Simulation summary

[EAM (force field)] Co1 Cu2 Ni1 in P4mm: Hill-averaged shear modulus GH = 64.01 GPa, modulus of elasticity (Hill average) = 166.2 GPa, elastic stiffness constant C11 = 251.8 GPa, elastic stiffness constant C12 = 53.35 GPa, elastic stiffness constant C13 = 111.7 GPa, elastic stiffness constant C33 = 177.4 GPa
[MACE-MPA-0 (machine-learned potential)] Pb3 S2 Se1 in P-3m1: Hill-averaged shear modulus GH = 23.51 GPa, modulus of elasticity (Hill average) = 60.52 GPa, elastic stiffness constant C11 = 76.81 GPa, elastic stiffness constant C12 = 27.73 GPa, elastic stiffness constant C13 = 37.38 GPa, elastic stiffness constant C33 = 68.31 GPa
[MACE-MPA-0 (machine-learned potential)] Pb1 Si5 Sn2 in Cm, using the Sn2GeSi5 cell parameters: Hill-averaged shear modulus GH = 18.33 GPa, modulus of elasticity (Hill average) = 50.61 GPa
[PET-OMat-S (machine-learned potential)] fluorite-type PtGa2 in Fm-3m: Hill-averaged shear modulus GH = 19.68 GPa, modulus of elasticity (Hill average) = 55.13 GPa, elastic stiffness constant C11 = 114.2 GPa, elastic stiffness constant C12 = 81.93 GPa, elastic stiffness constant C44 = 22.46 GPa
[MACE-MPA-0 (machine-learned potential)] P2 Sb2 Zn4 Zr1 in P4/mmm: Hill-averaged shear modulus GH = 24.78 GPa, modulus of elasticity (Hill average) = 66.66 GPa, elastic stiffness constant C11 = 99.27 GPa, elastic stiffness constant C12 = 51.01 GPa, elastic stiffness constant C13 = 55.22 GPa, elastic stiffness constant C33 = 130.3 GPa
[SevenNet-l3i5 (machine-learned potential)] Ba2TaSnO6 in P4/mmm: Hill-averaged shear modulus GH = 77.68 GPa, modulus of elasticity (Hill average) = 186.0 GPa, elastic stiffness constant C11 = 251.6 GPa, elastic stiffness constant C12 = 53.44 GPa, elastic stiffness constant C13 = 38.34 GPa, elastic stiffness constant C33 = 174.1 GPa
[PET-OMat-S (machine-learned potential)] rocksalt BaSe in Fm-3m, at 0.5 GPa: Hill-averaged shear modulus GH = 21.19 GPa, modulus of elasticity (Hill average) = 53.44 GPa, elastic stiffness constant C11 = 83.92 GPa, elastic stiffness constant C12 = 13.97 GPa, elastic stiffness constant C44 = 14.97 GPa
[PW91] Bi1 K1 Te2 in R-3m, using the TlBiTe2 cell parameters: Hill-averaged shear modulus GH = 15.70 GPa, modulus of elasticity (Hill average) = 40.41 GPa, elastic stiffness constant C11 = 56.39 GPa, elastic stiffness constant C12 = 17.12 GPa, elastic stiffness constant C13 = 24.19 GPa
[r2SCAN meta-GGA] SnSi7 in Pmm2: Hill-averaged shear modulus GH = 60.16 GPa, modulus of elasticity (Hill average) = 146.7 GPa, Hill-averaged Poisson ratio = 0.219, empirically predicted hardness HV = 9.084 GPa, polycrystalline longitudinal elastic wave velocity vl = 7.449 km/s
[MACE-MPA-0 (machine-learned potential)] rutile TiO2 in P42/mnm: Hill-averaged shear modulus GH = 103.6 GPa, modulus of elasticity (Hill average) = 264.8 GPa, elastic stiffness constant C11 = 248.0 GPa, elastic stiffness constant C12 = 166.8 GPa, elastic stiffness constant C13 = 139.0 GPa, elastic stiffness constant C33 = 436.9 GPa [experimental value: shear modulus 111.5 GPa (polycrystal, 298 K, density 4250 kg/m3, read from graph), Young's modulus 283 GPa (rutile, ceramic), C11 273 GPa (rutile, single crystal, 293 K), C12 178 GPa (rutile, single crystal, 298 K, adiabatic), C13 149.57 GPa (rutile, single crystal, 298 K), C33 484 GPa (single crystal, 300 K)]
[PET-MAD-S 1.6 (machine-learned potential)] ordered In0.5Al0.5As0.75Sb0.25 in Pm: Hill-averaged shear modulus GH = 28.62 GPa, modulus of elasticity (Hill average) = 73.49 GPa, Hill-averaged Poisson ratio = 0.284, empirically predicted hardness HV = 4.321 GPa, polycrystalline longitudinal elastic wave velocity vl = 4.437 km/s, transverse sound velocity vt of the polycrystalline aggregate = 2.437 km/s
[PET-OMat-S (machine-learned potential)] ordered Mg0.5Cd0.25Zn0.25Se in Pm: Hill-averaged shear modulus GH = 18.34 GPa, modulus of elasticity (Hill average) = 48.67 GPa
[PET-OMAD-S (machine-learned potential)] Pb1 Si1 Sn1 in Cm: Hill-averaged shear modulus GH = 18.32 GPa, modulus of elasticity (Hill average) = 48.20 GPa
[PET-OMat-S (machine-learned potential)] N1 Ta1 in Fm-3m, using the ZrN cell parameters: Hill-averaged shear modulus GH = 54.19 GPa, modulus of elasticity (Hill average) = 149.9 GPa, elastic stiffness constant C11 = 353.2 GPa, elastic stiffness constant C12 = 143.9 GPa, elastic stiffness constant C44 = 33.73 GPa, Hill-averaged Poisson ratio = 0.383 [experimental value: unstrained N1 Ta1 (hexagonal): Young's modulus 590 GPa]
[SevenNet-l3i5 (machine-learned potential)] O6 Pb1 Sn1 Sr1 Zr1 in Pm: Hill-averaged shear modulus GH = 60.61 GPa, modulus of elasticity (Hill average) = 156.7 GPa
[PET-MAD-S 1.6 (machine-learned potential)] As1 Ca2 Cl1 in P3m1: Hill-averaged shear modulus GH = 9.65 GPa, modulus of elasticity (Hill average) = 26.58 GPa, elastic stiffness constant C11 = 62.43 GPa, elastic stiffness constant C12 = 22.19 GPa, elastic stiffness constant C13 = 22.58 GPa, elastic stiffness constant C33 = 64.69 GPa